AuSeO<sub>3</sub> (P2<sub>1</sub>/m) by HSE06 hybrid DFT → calculated band-gap energy 0.00 eV
NbScCaBaO<sub>6</sub> (F-43m) by DFT (PBEsol) (remark: doubtful: the cell and its end members may not have kept one structure) → energy of mixing ΔE<sub>mix</sub> (reference states: Ba<sub>2</sub>ScNbO<sub>6</sub> and Ca<sub>2</sub>ScNbO<sub>6</sub>, both in space group Fm-3m) 9.282 meV atom⁻¹
W<sub>3</sub>Ta<sub>2</sub>TiN<sub>6</sub> (P3m1) by DFT (PBEsol) (remark: doubtful) → ρ<sub>ph</sub>(300 K) in the ab plane 143.6 μΩ·cm, phonon contribution to the c-axis resistivity at 300 K 1220 μΩ·cm, electron-phonon interaction constant lambda 2.176, mean free path of electrons at 300 K 1.102 nm
WNb<sub>2</sub>CN<sub>2</sub> (Amm2) by PET-OMat-S (machine-learned potential) → mean atomic volume 11.0 Å^3/atom
2H-ZnSe by PBEsol+U (remark: without LO-TO splitting) → highest Γ-point phonon frequency 214 1/cm; vs experiment: ZnSe (zinc blende, F-43m): highest zone-centre phonon = 205 cm⁻¹ (powder, 300 K, Raman scattering)
RhAg<sub>2</sub>RbF<sub>6</sub> (R-3), ε<sub>biax</sub> = +0.8% in the (11-20) plane by HSE06 hybrid DFT → calculated band-gap energy 3.63 eV
ZnCa<sub>3</sub>N<sub>2</sub>O (P4/mmm) by DFT-LDA (remark: without LO-TO splitting) → highest Γ-point phonon frequency 707 1/cm
zinc-blende ZnS, +1% axial strain in the [001] direction by vdW-DF3-opt1 → ΔE vs. the undeformed cell 0.227 meV atom⁻¹, longitudinal stress in uniaxial tension (+) or compression (−) 0.574 GPa